Simulation summary

According to r2SCAN+U, HgNiO2 [P63/mmc] has a formation energy of -0.8 eV per atom.
At the DFT-r2SCAN level, Ti8Fe16AlSi7 [Fm-3m] shows a theoretical density of 6.87 g cm⁻³, an energy relative to competing phases of 10 meV/atom, a cohesive energy of the solid of 5.13 eV per atom and a density of states at the Fermi energy of 0.32 per eV per atom.
According to DFT-r2SCAN, Sc2WO5 [C2/m] has a theoretical density of 6.34 g cm⁻³, an energy relative to competing phases of 86 meV/atom and a cohesive energy of the solid of 6.91 eV per atom.
According to DFT-r2SCAN, Mg2Zn2SiN4 [I-42m, #121] has a formation energy of -0.6 eV per atom.
According to DFT-HSE06, Mg2P2O6·10H2O [P-1, #2] has a calculated smallest direct gap of 5.95 eV.
At the DFT-r2SCAN level, HfAgSn2 [I4/mmm, #139] shows a volume per atom of 21 Å3/atom.
At the DFT-r2SCAN level, Ti3WN6 [P-1, #2] shows a volume per atom of 14 Å3/atom.
According to DFT-r2SCAN, WNiRu [Ama2, #40] has a magnetic moment of 0.0 μB/atom.
At the DFT-r2SCAN level, Li3NbO3 [Pnma] shows a magnetic moment of 0.0 μB/atom.
At the r2SCAN+rVV10 level, BiB4N4 [R-3m, #166] shows a volume per atom of 14 Å3/atom.
At the DFT-HSE06 level, rhombohedral FeF3 [R-3c] shows a magnetic moment of 0.0 μB/atom.
At the DFT-r2SCAN level, Mn4Ge [C2/m, #12] shows a G of 47 GPa and an E-modulus of 117 GPa.
According to DFT-r2SCAN, BaCu4O5 [P4/m] has a maximum local magnetic moment of 0.52 Bohr magnetons, a saturation magnetization of 0.00 T and an energy of the lowest non-ferromagnetic order relative to the ferromagnetic state of -98 meV per magnetic atom.
According to DFT-PBEsol, MnP-type VAs [Pnma] has a formation energy of -0.6 eV per atom.
According to r2SCAN+rVV10, AgInI2 [P-421m, #113] has a magnetic moment of 0.0 μB/atom.
According to DFT-r2SCAN, the (100) surface of NiSnSb2 [Immm] (no spin) has a surface formation energy of 0.6 J/m².
According to r2SCAN+rVV10, harmonic, Y2PtSe5 [Pbam] has a r2SCAN wavenumber of the lowest Γ-point optical phonon (negative when imaginary) of 35 cm^-1, a largest vibrational wavenumber at the Brillouin-zone centre (r2SCAN, LO shift omitted) of 232 cm^-1, a minimum r2SCAN phonon frequency at cell-doubling zone-boundary points (negative if imaginary) of 28 cm^-1, a r2SCAN most negative phonon frequency (0 if no imaginary modes) of 0 cm^-1, a r²SCAN maximum phonon frequency ω_max of 232 cm^-1 and a phonon DOS centroid (r2SCAN) of 144 cm^-1.
At the DFT-r2SCAN level, Ti3Cr2MnGe3 [Amm2, #38] shows a maximum local magnetic moment of 3.15 Bohr magnetons, a saturation magnetization of 0.50 T, a magnitude of the spin polarisation of the Fermi-level density of states of 36 % and an energy of the lowest non-ferromagnetic order relative to the ferromagnetic state of 143 meV per magnetic atom.
At the r2SCAN+rVV10 level, Y2Cu3As4 [P21/m] shows a theoretical density of 6.96 g cm⁻³, an energy relative to competing phases of 80 meV/atom, a cohesive energy of the solid of 4.47 eV per atom and a density of states at the Fermi energy of 0.12 per eV per atom.
According to DFT-r2SCAN, SrGaO [C2/m] has a calculated VBM–CBM gap of 0.0 eV.
At the r2SCAN+rVV10 level, FeNi2Bi [Pmna] shows a maximum local magnetic moment of 3.13 Bohr magnetons, a saturation magnetization of 0.70 T and an energy of the lowest non-ferromagnetic order relative to the ferromagnetic state of 20 meV per magnetic atom.
At the r2SCAN+DMFT at 600 K with a fixed double counting, paramagnetic level, Co3Rh5 [P-4m2, #115] (double counting: fixed, bands: r2scan, kelvin: 600) shows a paramagnetic DMFT band gap of 0.0 eV.
According to r2SCAN+rVV10, CuAlS2 [P-4m2] (no spin) has a volume per atom of 18 Å3/atom. In the lab, CuAlS2 (I-42d) shows a volume of 18.57 Å³/atom (diffraction).
At the r2SCAN+rVV10 level, pyrite-type cobalt diselenide shows a theoretical density of 7.19 g cm⁻³, an energy relative to competing phases of 5 meV/atom, a cohesive energy of the solid of 3.82 eV per atom and a density of states at the Fermi energy of 0.28 per eV per atom. In the lab, CoSe2 (Pa-3) shows a density of 7.1618 g/cm³ (300 K).